open-framework silicon (Si24) (#63) / PET-OMat-S (machine-learned potential) / volume per atom: 22.0 Å3/atom [observed: Si (Fd-3m): volume 20.02 Å³/atom (298 K, diffraction)]
PdUSb$_2$ (#129), +3% (001) biaxial strain / HSE12s / density of electronic states g(E) within roughly 0.4 eV on either side of the Fermi level: 0.396 states/eV per atom / maximum local spin moment: 2.033 μ_B
Al$_6$NiRhCo$_4$ (#44), +0.5% uniaxial deformation along [001] / r²SCAN / density of electronic states g(E) within roughly 0.4 eV on either side of the Fermi level: 0.345 states/eV per atom / spin polarisation of the electronic states near the Fermi level: 37.93 % / maximum local spin moment: 0.705 μ_B
MoLa$_2$O$_6$ (#121) / GW (G₀W₀@HSE06) / calculated lowest direct band-gap energy E$_{dir}$: 6.134 eV [observed: band gap 3.65 eV (powder, absorption edge from reflection spectrum)]
Sc3In3TiSe8 (R-3m) / GGA-PBEsol / formation energy: -1.17 eV atom⁻¹
PdVN$_2$ (#122) / PET-OMat-S (machine-learned potential) / volume per atom: 12.1 Å3/atom
SrPb2SnTe3S (Pm), -2% uniaxial strain along [100] / PET-OMAD-S (machine-learned potential) / energy relative to the unstrained structure: 1.270 meV/atom / axial stress under uniaxial loading (tensile positive): -0.641 GPa
NbCdF$_6$ (#225) / r²SCAN / volume per atom: 18.5 Å3/atom
TaRh2B4 (Immm) / SevenNet-0 (machine-learned potential) (remark: doubtful: it relaxed to a cell whose proportions differ from the given one's by over 8%) / formation energy: -0.48 eV atom⁻¹
ZnIr$_2$Ti$_2$ (#127) / MACE-MPA-0 (machine-learned potential) / polycrystalline shear modulus in the Voigt-Reuss-Hill approximation: 30.18 GPa / VRH Young's modulus: 84.25 GPa / elastic tensor component C$_{11}$: 149.6 GPa / elastic tensor component C$_{12}$: 143.8 GPa / elastic tensor component C$_{13}$: 92.71 GPa / elastic tensor component C$_{33}$: 265.3 GPa
TeBr (#12) / HSE06@PBE / calculated lowest direct band-gap energy E$_{dir}$: 1.550 eV
ZrCu$_2$BeS$_4$ (#1) / GGA-PBEsol / hole effective mass (harmonic mean over directions): 0.468 m₀ / energy relative to the ordered I$\bar{4}$2m structure: -32.17 meV/atom
FePt6Zn (P4/mmm) / r²SCAN / volume per atom: 14.7 Å3/atom
AuAgCo$_4$Zr$_6$ (#139), +0.5% uniaxial deformation along [001] / PET-MAD-S 1.6 (machine-learned potential) / volume per atom: 17.2 Å3/atom
infinite-layer CuSrO$_2$ (#123), -3.6% (100) biaxial strain / WC / calculated band gap E$_g$: 0.00 eV [observed: unstrained CuSrO2 (Cmcm): band gap 1.42 eV (single crystal, 300 K, polarized absorption)]
Mn$_2$ThSi$_2$ (#139), collinear up-up-down state / HSEsol (remark: doubtful: it includes the strain energy of another functional's geometry) / energy relative to the solution from a ferromagnetic initial guess: 191.9 meV per Mn atom
SiGe2N4 (P21/m) / LDA (remark: doubtful: it includes the strain energy of another functional's geometry) / formation energy: -0.81 eV atom⁻¹
Ni$_2$VTi$_2$Zr$_3$ (#5) / SG4 / density of electronic states g(E) within roughly 0.2 eV on either side of the Fermi level: 1.254 states/eV per atom
orthorhombic KCNS, +3% uniaxial deformation along [100] / GGA-PBEsol / CBM effective mass: 0.85 m₀
PtBaGe$_2$ (#166) / r2SCAN+rVV10 / calculated band gap E$_g$: 0.00 eV
SnZr$_3$ (#194) / MACE-MPA-0 (machine-learned potential) (remark: doubtful: the cell is unstable against strain in DFT) / incompressibility: 114 GPa
PbCoMn$_2$ (#216), in the unit cell of Mn$_2$CoGe / GGA-PBEsol / elastic tensor component C$_{12}$: 388.1 GPa / elastic tensor component C$_{44}$: 162.5 GPa / maximum local spin moment: 2.513 μ_B / VRH Poisson's ratio: 0.418
Al$_4$Nb$_2$Zr (#139) / SevenNet-0 (machine-learned potential) / incompressibility: 124 GPa
Al$_2$Pt$_5$Mg (#139) / PET-OMat-S (machine-learned potential) / lowest ω$_{opt}$(Γ) (< 0 if imaginary): 71.13 cm^-1